Simulation summary

rVV10 run on oxammite (C2H10N2O5), (100) plane strained biaxially by +2.4% finished: atomic volume = 8.3 A^3/atom; vs measured: unstrained C2H10N2O5 (P21212): volume 8.27 Å³/atom (diffraction)
DFT-r2SCAN run on Na2LiSbSe4 (I-4, tetragonal) (remark: doubtful: it relaxed to a cell whose proportions differ from the given one's by over 8%) finished: atomic volume = 27.7 A^3/atom
vdW-DF3-opt2 run on Cu5Au2Al (I4/mmm, tetragonal) finished: atomic volume = 13.4 A^3/atom
DFT-PBEsol run on KCoF3 (P4/mmm), +0.75% uniaxial strain along [001] finished: atomic volume = 13.1 A^3/atom; vs measured: unstrained KCoF3 (Pm-3m): volume 13.49 Å³/atom (diffraction)
DFT-PBEsol run on MoCu (Pm-3m) finished: atomic volume = 13.4 A^3/atom
DFT-HSE06 run on Mg3Y3PtCu2 (P-62m, hexagonal), under 8 GPa finished: calculated electronic band gap = 0.00 eV
PET-OMat-S (machine-learned potential) run on Cr3Te4 (R-3, rhombohedral) finished: min. optical phonon freq. at Γ (imag. as negative) = 67.11 cm^-1
PET-MAD-S 1.6 (machine-learned potential) run on Ge6Se5Te (C2/m, monoclinic) finished: formation enthalpy = -0.12 eV/atom